GaNbP2I2 [P2/m] by PBE+D3(BJ) -> heat of formation -0.17 eV atom⁻¹
cubic lead metastannate [Pm-3m, no. 221], under 20 GPa pressure by GGA-PBE (remark: without LO-TO splitting) -> ω_max(Γ) 791 cm^-1
rhombohedral Li2ZrWO6 [R3, no. 146], (0001) plane strained biaxially by -0.5% by GGA-PBEsol -> directional harmonic mean hole mass ⟨1/mh*⟩⁻¹ 2.213 m_e, E_strained − E_unstrained 0.481 meV atom⁻¹, mean biaxial stress (tension positive) -1.051 GPa
hexagonal ZrReS4 [P-6m2, no. 187] by PBE+D3(BJ) -> V/N 19.4 Å^3/atom
trigonal ordered Ge0.25Si0.75 [P3m1, no. 156] by GFN1-xTB (tight binding) (remark: without LO-TO splitting) -> ω_max(Γ) 448 cm^-1; vs experiment: Ge0.25Si0.75 (diamond-type random alloy, Fd-3m): highest zone-centre phonon = 502 cm⁻¹ (film, 300 K, Raman scattering)
trigonal HfSnS4 [P-3m1, no. 164], +1.6% biaxial strain parallel to (0001), zero out-of-plane strain by HSE06@PBE -> theoretical Eg^dir 2.580 eV
rock-salt HfN [Fm-3m], +0.75% biaxial strain in the (001) plane by GGA-PBE -> crystal density 13.43 g/cm³, mean nearest-neighbor separation 2.268 angstrom, shortest N–neighbor distance in the first coordination shell 2.268 angstrom, longest N–X distance (X = first-shell neighbor) 2.291 angstrom, strain component in the direction normal to (001) -0.280 %; vs experiment: unstrained HfN (fcc, Fm-3m): density = 13.84 g/cm³ (theoretical density)
tetragonal MgPbS2 [P4/mmm, no. 123] by HSE (remark: doubtful: the gap is so narrow that the bands may be crossed or inverted) -> theoretical Eg 0.09 eV
rhombohedral K5F3Cl2 [R-3m, no. 166], under 3 GPa pressure by r²SCAN -> cell length a 3.909 angstrom, cell parameter along the c axis 47.88 angstrom, crystal density 2.542 g/cm³, mean nearest-neighbor separation 2.706 angstrom, ⟨dNN⟩ (K site, 6-fold coordination) 2.774 angstrom
Al6P2As3Sb [Cm], +0.8% uniaxial strain along [001] by PBE+D3(BJ) -> conduction-band effective mass 0.17 m_e
cubic K3TeF [Pm-3m, no. 221] by GGA-PBEsol -> cell length a 5.222 angstrom, crystal density 3.077 g/cm³, mean nearest-neighbor separation 2.827 angstrom, shortest F–neighbor distance in the first coordination shell 2.611 angstrom, longest F–X distance (X = first-shell neighbor) 2.611 angstrom; vs experiment: a = 5.255 Å (powder X-ray diffraction)
tetragonal silver orthovanadate [I-42m, no. 121], under 4 GPa pressure by GGA-PBE -> cell length a 4.958 angstrom, cell parameter along the c axis 9.749 angstrom, crystal density 6.077 g/cm³, mean nearest-neighbor separation 1.947 angstrom, ⟨dNN⟩ (Ag site, 4-fold coordination) 2.299 angstrom